hexagonal Rb3TeSe2 (P-62m)
functional: r²SCAN+rVV10
m*e along the lightest axis: 0.08 m_e
energy separation to the next conduction band at the CBM: 0.16 eV
minimum CB to CB+1 separation ΔE_min around the CBM: 0.10 eV
energy separation between the CBM and the opposite-spin conduction band edge: 0.00 eV
minimum eigenvalue of the hole effective-mass tensor: 0.63 m_e
mh* along the heaviest direction: 16.15 m_e

monoclinic Ag3Bi7S12 (C2/m)
functional: r²SCAN+rVV10
m*e along the lightest axis: 0.15 m_e
largest principal value of the conduction-band effective mass tensor: 1.85 m_e
energy separation to the next conduction band at the CBM: 0.08 eV
minimum CB to CB+1 separation ΔE_min around the CBM: 0.02 eV
energy separation between the CBM and the opposite-spin conduction band edge: 0.00 eV
minimum eigenvalue of the hole effective-mass tensor: 0.51 m_e

luzonite-type In3GaAs4 (P-43m)
functional: r²SCAN+rVV10
m*e along the lightest axis: 0.03 m_e
largest principal value of the conduction-band effective mass tensor: 0.03 m_e
energy separation to the next conduction band at the CBM: 1.54 eV
minimum CB to CB+1 separation ΔE_min around the CBM: 1.44 eV
energy separation between the CBM and the opposite-spin conduction band edge: 0.00 eV
minimum eigenvalue of the hole effective-mass tensor: 0.45 m_e
measured: In3GaAs4 (alloy, F-43m): electron mass 0.038 m_e (30 nm, 1.8 K, far-infrared cyclotron resonance)

trigonal BaMgO2 (P3121)
functional: a calculation of effective masses (r²SCAN on HSE06's structure, without spin-orbit coupling)
m*e along the lightest axis: 0.44 m_e
largest principal value of the conduction-band effective mass tensor: 0.49 m_e
DOS effective mass of electrons mde: 0.46 m_e
energy separation to the next conduction band at the CBM: 1.10 eV
minimum CB to CB+1 separation ΔE_min around the CBM: 0.94 eV
energy separation between the CBM and the opposite-spin conduction band edge: 0.00 eV

orthorhombic ordered Mg0.5Zn0.5S (Pna21)
functional: r²SCAN+rVV10
m*e along the lightest axis: 0.24 m_e
largest principal value of the conduction-band effective mass tensor: 0.26 m_e
energy separation to the next conduction band at the CBM: 0.96 eV
minimum CB to CB+1 separation ΔE_min around the CBM: 0.87 eV
energy separation between the CBM and the opposite-spin conduction band edge: 0.00 eV
minimum eigenvalue of the hole effective-mass tensor: 1.45 m_e

orthorhombic BaIn4Te7 (Pmn21)
functional: r²SCAN+rVV10
m*e along the lightest axis: 0.15 m_e
largest principal value of the conduction-band effective mass tensor: 1.80 m_e
energy separation to the next conduction band at the CBM: 0.22 eV
minimum CB to CB+1 separation ΔE_min around the CBM: 0.17 eV
energy separation between the CBM and the opposite-spin conduction band edge: 0.00 eV
minimum eigenvalue of the hole effective-mass tensor: 0.32 m_e

BaCaTi2O6 (Amm2)
functional: DFT (r2SCAN)
m*e along the lightest axis: 0.57 m_e
largest principal value of the conduction-band effective mass tensor: 31.41 m_e
energy separation to the next conduction band at the CBM: 1.32 eV
minimum CB to CB+1 separation ΔE_min around the CBM: 1.08 eV
energy separation between the CBM and the opposite-spin conduction band edge: 0.00 eV
minimum eigenvalue of the hole effective-mass tensor: 0.97 m_e

monoclinic Mg2Te3O8 (C2/c)
functional: DFT (r2SCAN)
m*e along the lightest axis: 1.44 m_e
largest principal value of the conduction-band effective mass tensor: 5.56 m_e
energy separation to the next conduction band at the CBM: 0.14 eV
minimum CB to CB+1 separation ΔE_min around the CBM: 0.00 eV
energy separation between the CBM and the opposite-spin conduction band edge: 0.00 eV
minimum eigenvalue of the hole effective-mass tensor: 0.82 m_e